ZrSn2Se4Te2 [P3m1, #156] (+1.5% biaxial (0001) strain at constant perpendicular cell length) was studied in rVV10, where its density of states within about 0.2 eV of the Fermi energy equals 0.227 states/eV per atom, its E_strain equals 3.936 meV per atom and its mean biaxial stress (tension positive) equals 1.454 GPa.
TiZrInGa [P4mm] was studied in hybrid DFT (HSE06), where its density of states within about 0.2 eV of the Fermi energy equals 0.454 states/eV per atom and its Fermi-surface average of v_F equals 4.999 10⁵ m/s.
Within DFT (r2SCAN), YAgSn [P-6m2, #187] is found to have a mean atomic volume of 23.8 A^3/atom.
Within WC, Cd3Hg2Te5 [I-4m2, #119] is found to have a calculated VBM–CBM gap of 0.00 eV.
In the lab, WS2 (R3m) shows a volume of 17.74 Å³/atom (diffraction). Within DFT (LDA), rhombohedral tungsten disulphide is found to have a mean atomic volume of 16.8 A^3/atom.
Within DFT-PBEsol, AgScS2 [P3m1, #156] (remark: without LO-TO splitting) is found to have a highest optical phonon frequency at Γ of 355 cm^-1.
InGa3P2Sb2 [P-4m2, #115] was studied in PET-OMAD-S (machine-learned potential), where its ΔH_f equals -0.17 eV atom⁻¹.
SnSi7 [P3m1, #156] was studied in AM05, where its density of states within about 0.2 eV of the Fermi energy equals 0.102 states/eV per atom.
Within hybrid DFT (HSE06), KMgAsCl6 [P312, #149] (at the lattice parameters of KMgSbCl6) is found to have a calculated direct gap E_g,dir of 4.481 eV.
Al2PAs [R-3m, #166] was studied in GFN1-xTB (tight binding), where its lowest ω_opt(Γ) (< 0 if imaginary) equals 85.30 cm^-1.
Within DFT-PBEsol, Hf6O [P-31m, #162] (at the lattice parameters of Ti6O) is found to have a mean nearest-neighbour (NN) spacing of 2.096 Å and a mean radius of the first coordination shell around the hafnium site of 2.096 Å.
cinnabar mercuric telluride (biaxially strained by -2% in the (11-20) plane) was studied in PET-OMAD-S (machine-learned potential), where its E_strain equals 4.323 meV per atom and its mean biaxial stress (tension positive) equals -1.148 GPa.
Cd3HgS2Se2 [R3m, #160] was studied in DFT (r2SCAN), where its unit-cell parameter a equals 4.256 Å, its c-axis length equals 41.68 Å, its D_calc equals 5.790 g/cm^3, its mean nearest-neighbour (NN) spacing equals 2.588 Å, its d_min(Cd–first shell) equals 2.543 Å and its first-shell Cd bond distance (max.) equals 2.660 Å.
cesium peroxide (CsO) [Immm, #71] was studied in DFT-PBEsol, where its direction-averaged hole mass m_h (harmonic mean) equals 1.508 m_e.
Sn2Si3Ge5 [R3m] was studied in hybrid DFT (HSE06) (remark: doubtful: it includes the strain energy of another functional's geometry), where its ΔH_f equals 0.09 eV atom⁻¹.
Within hybrid DFT (HSE06), LaNi4Al [Cmmm, #65] is found to have a calculated VBM–CBM gap of 0.00 eV.
K3NaN4I2 [Cm, #8] was studied in DFT-PBEsol, where its mean atomic volume equals 26.4 A^3/atom.
Within MACE-MPA-0 (machine-learned potential), ScTa2Ga4 [I4/mmm] is found to have a bulk elastic modulus of 124 GPa.
Within PBE0-1/3, ZnAlPS [R3m] (+2% biaxial strain in the (10-10) plane) is found to have a calculated VBM–CBM gap of 4.04 eV.
Within HSE12, MnCo [Pmma, #51] (at 2 GPa) is found to have a lowest ω_opt(Γ) (< 0 if imaginary) of 163.3 cm^-1.
TiFeMo [Imma, #74] was studied in DFT (r2SCAN), where its D_calc equals 7.694 g/cm^3, its mean nearest-neighbour (NN) spacing equals 2.563 Å, its unit-cell parameter a equals 5.040 Å, its unit-cell parameter b equals 5.112 Å, its c-axis length equals 6.690 Å and its mean bond length between the Fe site and its 6 nearest neighbours equals 2.487 Å.
RuCo2Al3 [P4/mmm, #123] was studied in DFT-PBEsol, where its mean atomic volume equals 12.0 A^3/atom.
BeZnGeSiAs4 [I-4, #82] was studied in DFT (LDA), where its direction-averaged hole mass m_h (harmonic mean) equals 0.148 m_e.
Within DFT-PBEsol, CsKPF6 [P3m1] is found to have a density of states within about 0.2 eV of the Fermi energy of 0.422 states/eV per atom, a Hill shear modulus of 6.37 GPa, an isotropic Young's modulus in the Voigt–Reuss–Hill (VRH) scheme of 16.18 GPa, a C11 of 32.27 GPa, a C12 of 11.62 GPa and a C13 of 7.44 GPa.
Within DFT (r2SCAN), ZnCdSe2 [Cm] is found to have an average distance d_avg from Zn to the 4 nearest atoms of 2.481 Å.
Within SevenNet-0 (machine-learned potential), CeNiAs [P6_3/mmc, #194] is found to have a Hill shear modulus of 26.81 GPa, an isotropic Young's modulus in the Voigt–Reuss–Hill (VRH) scheme of 74.06 GPa, a C11 of 158.4 GPa, a C12 of 121.7 GPa, a C13 of 73.31 GPa and a C33 of 117.0 GPa.
PdNi2Sn4 [R-3m, #166] (at 16 GPa) was studied in DFT (r2SCAN), where its lowest ω_opt(Γ) (< 0 if imaginary) equals 99.41 cm^-1.
full-Heusler MnFe2Si (biaxially strained by -1.6% in the (110) plane) was studied in WC, where its calculated VBM–CBM gap equals 0.00 eV.
Sr2YS3 [P-3m1] was studied in HSEsol, where its calculated VBM–CBM gap equals 0.00 eV.
Within r²SCAN+D3(BJ), 2H-tin(IV) sulfide [P-3m1, #164] (under uniaxial strain of -3% in the [1-100] direction) is found to have an E_strain of 8.519 meV per atom and an axial stress under uniaxial loading (tensile positive) of -3.941 GPa.
Co3Ni [Pm-3m, #221] (at 4.5 GPa) was studied in r²SCAN+SOC, where its magnetic moment equals 1.54 μB/atom.
HfZrSi [P6_3/mmc, #194] was studied in DFT (r2SCAN), where its ρ_0λ along c equals 20.25 10⁻¹⁶ Ω m².